DFT results

Crystal, Symmetry, System, Functional, Remark, Result, expt.
chromium disilicide (CrSi2), I4/mmm, "(110) surface plane, slab thickness = 13.1 Å", DFT (PBEsol), doubtful, surface energy σ 2.30 J/m^2, -
CrN2Ti, P4/mmm, "(110) surface plane, slab thickness = 8.3 Å", DFT (PBEsol), -, magnetic moment 0.66 μ_B/atom, -
FeSeTe, Pmn2_1, -, PET-OMat-S (machine-learned potential), -, G_Hill 74.69 GPa; VRH Young's modulus 183.9 GPa; maximum zone-centre phonon frequency ω_max of the modelled cell 274.2 cm^-1; mixing enthalpy with respect to Pnnm FeTe2 and Pnnm FeSe2 21.76 meV/atom; νH 0.231; longitudinal sound speed in the polycrystalline material 5.275 km/s, -
α-cristobalite germanium dioxide, -, "(001) surface plane, slab thickness = 10.8 Å", SCAN, doubtful: it includes the strain energy of another functional's geometry, surface energy σ 1.71 J/m^2, -
alpha-Ti, P63/mmc, -, spline MEAM (force field), -, V/N 17.4 Å^3/atom, volume 17.66 Å³/atom (diffraction)
Hf2ZrS2Se4, Cm, -, rVV10, -, lowest zone-centre optic mode frequency (negative when imaginary) 52.16 cm^-1, -
BaHf6O12Sr, R3m, -, MACE-MPA-0 (machine-learned potential), -, V/N 13.5 Å^3/atom, -
BiIn2Sb, P4mm, "F_i⁰ center, 32-atom cell, chemical potentials of the pure elements", vdW-DF-C09, doubtful: it includes the strain energy of another functional's geometry, defect formation enthalpy ΔHf -2.36 eV, -
zinc-blende ZnS, F-43m, -, DFT (PBE), -, computed energy band gap 2.02 eV, band gap 3.66 eV (β)
CNbTa, P3m1, -, PET-OMat-S (machine-learned potential), -, C44 77.21 GPa, -
BiHfLiO6Ti, R3, -, DFT (PBE), -, mh* (harmonic average over directions) 2.265 mₑ, -
GeSb2Te4, R-3m, "(10-11) surface, 3.7 Å film", DFT (PBEsol), -, surface energy σ 0.44 J/m^2, -
CoNi2Si6, I4/mmm, "(100) surface plane, slab thickness = 7.6 Å", PW91, -, E_vac − EF 4.77 eV, -
ordered CrI1.5Br1.5, -, 2D form, DFT-LDA, -, magnetic moment 0.75 μ_B/atom, -
Al2AsBP2, Imm2, "(100) surface plane, slab thickness = 9.2 Å", PBE0@PBE, -, IP 6.31 eV, -
AlIn5S2Se3Te, -, 2D form, HSE06@PBE, doubtful, electron affinity χ 3.97 eV, -